## intermetallic IrCo2Ni(110) [Pmmm], 8.4 Å thick layer
PW91 results
remark: not the ground state
density of states within about 0.2 eV of the Fermi level: 1.525 states/eV per atom
spin polarisation near the Fermi level: -46.01 %
largest spin moment on one atom: 1.809 μB

## lithium copper chloride (LiCuCl2) [P3m1], (11-20) face, 7.8 Å thick layer
PBE results
electron affinity: 2.90 eV

## sodium yttrium sulfide (NaYS2) [R-3m]
r²SCAN results
remark: doubtful
electron effective mass: 0.55 electron masses

## LiScTaS4 [P2/m], Cl substituting for S (5-fold site), 6.25% Cl
PBEsol results
lattice constant a: 6.099 Å
lattice constant b: 3.508 Å
lattice constant c: 6.343 Å
mean distance from the doped site to its 5 nearest neighbours: 2.725 Å
change in volume per atom: 1.322 %

## tetragonal SiS2 [I-42d], (110) surface, 7.8 Å film
r²SCAN results
electron affinity: 4.29 eV

## intermetallic CoPt2Al2 [Imm2]
PET-OMat-S (machine-learned potential) results
volume: 14.1 Å³ per atom

## Ge3Si3N8 [P-6], antimony incorporated on the silicon sublattice (SbSi), 1 of 6 replaced
LDA results
remark: doubtful
substitution energy: 6.44 eV

## Pb2P2S7 [C2], (001) surface, 21.8 Å film
HSE06@PBE results
electron affinity: 3.51 eV

## rutile GeO2 [P42/mnm], neutral oxygen vacancy (VO), supercell size: 48 atoms
PBEsol0 results
calculated widest gap near the Fermi level: 3.566 eV
calculated gap between filled and empty levels: 3.566 eV
experimental value: undoped GeO2 (rutile, P42/mnm): band gap = 4.68 eV (10 K, optical absorption)

## Pd4Se4Te3S [P1]
PBE results
remark: doubtful: the cell and its end members may not have kept one structure
energy of mixing from PdSeS and PdSeTe in the Pca21 structure: 28.82 meV/atom

## CdHg2S3 [P3m1], (11-20) surface, 8.3 Å film
PBE results
remark: doubtful: it includes the strain energy of another functional's geometry
surface energy: 0.20 J/m²

## lithium titanium oxide (LiTiO2), (001)-cut slab, about 8 Å thick, with nickel in place of the outermost titanium
PBEsol results
mean distance to the nearest neighbour: 1.978 Å
height between the outermost atoms: 7.054 Å
distance from a replaced site to the nearest atom of the rest of the film: 2.015 Å